{"compound": "Al2Mo3TiC2", "space_group": "P3m1, #156", "system": "+1% uniaxial strain along [0001]", "method": "DFT (PBEsol)", "calculated band gap [eV]": 0.00}
{"compound": "Li8SnO6", "space_group": "P63cm", "method": "DFT (PBEsol)", "calculated band gap [eV]": 2.32}
{"compound": "shandite Pb2Ni3S2", "system": "-1.5% biaxial strain in the (0001) plane", "method": "WC", "calculated band gap [eV]": 0.00}
{"compound": "Zr2CaBaO6", "space_group": "Amm2, #38", "method": "PBE0@PBE", "calculated band gap [eV]": 6.00}
{"compound": "Ni2STe", "space_group": "Cm", "method": "HSE06 hybrid DFT", "calculated band gap [eV]": 0.00}
{"compound": "wurtzite SiGe", "space_group": "P63mc", "method": "DFT (PBEsol)", "calculated band gap [eV]": 0.32, "expt.": "Si0.5Ge0.5 (alloy, amorphous): optical gap = 1.43 eV (film, hydrogenated a-Si,Ge:H, about 50 at.% Ge, magnetron sputtered, Tauc plot)"}
{"compound": "Bi2ZnSr2", "space_group": "Ibam, #72", "method": "PBE+D3", "calculated band gap [eV]": 0.00}
{"compound": "TiZrCaSrO6", "space_group": "P-42c, #112", "system": "+2% uniaxial strain along [001], other dimensions held", "method": "HSE06 hybrid DFT", "calculated band gap [eV]": 4.38}
{"compound": "wurtzite BeTe", "method": "DFT-LDA", "calculated band gap [eV]": 2.21, "expt.": "BeTe (F-43m): band gap = 2.8 eV"}
{"compound": "InOH", "space_group": "Fddd, #70", "method": "HSE06@PBE", "calculated band gap [eV]": 3.00}
{"compound": "NbSbI", "space_group": "P3m1, #156", "method": "DFT (PBEsol)", "calculated band gap [eV]": 0.00}
{"compound": "VTaSi4", "space_group": "P2, #3", "system": "+2% biaxial strain in the (001) plane", "method": "DFT-LDA", "calculated band gap [eV]": 0.00}
{"compound": "NbCu2KSe4", "space_group": "Ama2, #40", "method": "DFT (PBE)", "calculated band gap [eV]": 1.45}
{"compound": "PtPd2GaAl2", "space_group": "Cmmm", "method": "r2SCAN meta-GGA", "calculated band gap [eV]": 0.00}
{"compound": "ZrHfS2Se2", "system": "nanosheet", "method": "HSE03", "calculated band gap [eV]": 1.18}
{"compound": "rock-salt RbF", "space_group": "Fm-3m, #225", "method": "DFT (PBEsol)", "calculated band gap [eV]": 5.38, "expt.": "band gap = 10.3 eV (NaCl structure)"}
{"compound": "VSn2Te3S2Se", "space_group": "P3m1, #156", "method": "DFT-LDA", "calculated band gap [eV]": 0.00}
{"compound": "Zr3HfS8", "space_group": "P4/mmm, #123", "system": "at 5 GPa", "method": "r2SCAN meta-GGA", "calculated band gap [eV]": 0.00}
{"compound": "SnGe", "space_group": "I212121, #24", "system": "-0.8% biaxial strain in the (001) plane", "method": "DFT-LDA", "calculated band gap [eV]": 0.00}
{"compound": "TaSi2", "space_group": "Fm-3m, #225", "method": "r2SCAN meta-GGA", "calculated band gap [eV]": 0.00, "expt.": "TaSi2 (P6422): band gap = 0 eV (a metal, no gap)"}
{"compound": "GePb3C3Sn", "space_group": "Pm", "system": "+2% biaxial strain in the (100) plane, other dimensions held", "method": "LAK", "calculated band gap [eV]": 0.00}
{"compound": "HgGeSb2", "space_group": "R3m", "system": "+0.8% uniaxial strain along [0001]", "method": "DFT (PBEsol)", "calculated band gap [eV]": 0.00}
{"compound": "Ti5SiN8", "space_group": "I-4", "system": "+2% uniaxial strain along [100]", "method": "HSEsol", "calculated band gap [eV]": 2.08}
{"compound": "NaMgP", "space_group": "P63mc", "system": "+1.5% biaxial strain in the (0001) plane", "method": "HSE06@PBE", "calculated band gap [eV]": 1.69}